Formula; Symmetry; System; Method; Remark; Result; expt.
MgCN2 (magnesium cyanamide); R-3m; -; PBE0@PBE; -; calculated band gap 5.8 eV; -
frankdicksonite (barium fluoride); -; -; GGA-PBE; -; volume 21 Å³ per atom; volume 19.86 Å³/atom (diffraction)
B1 barium sulfide; -; -; GLLB-SC; -; calculated smallest direct gap 4.627 eV; smallest direct gap 3.94 eV (NaCl structure, 2 K, at X)
CaZn2Sb2; P-3m1; +1% biaxial strain in the (0001) plane; r2SCAN+SOC; doubtful; density of states within about 0.2 eV of the Fermi level 0.025 states/eV per atom; -
antifluorite potassium telluride; -; -; GGA-PBEsol; -; "lowest optical phonon at the zone centre (negative if imaginary) 107.1 cm⁻¹; mean electronic relative permittivity 3.546; long-wavelength refractive index (mean over directions) 1.883; birefringence (extraordinary less ordinary index) 0.000"; -
ZnTe (zinc telluride); -; (001)-plane biaxial strain: -1.2%; LAK; -; volume 30 Å³ per atom; unstrained ZnTe (F-43m): volume 28.22 Å³/atom (diffraction)
W2IrCu; Pmm2; -; r2SCAN+D3(BJ)-ATM; -; energy of formation 0.0 eV per atom; -
B1 zirconium nitride; -; ε_[110] = +0.5%, uniaxial; GGA-PBEsol; -; "density of states within about 0.2 eV of the Fermi level 0.327 states/eV per atom; mean Fermi velocity 10.32 10⁵ m/s; Drude plasma energy (mean over directions) 8.888 eV; resistivity times mean free path, ρλ (mean over directions) 6.595 10⁻¹⁶ Ω m²; energy relative to the unstrained cell 0.302 meV/atom; uniaxial stress, positive in tension 1.604 GPa"; ZrN (Fm-3m): plasma energy 7.35 eV (film, 295 K, Drude-Lorentz fit to published optical spectra)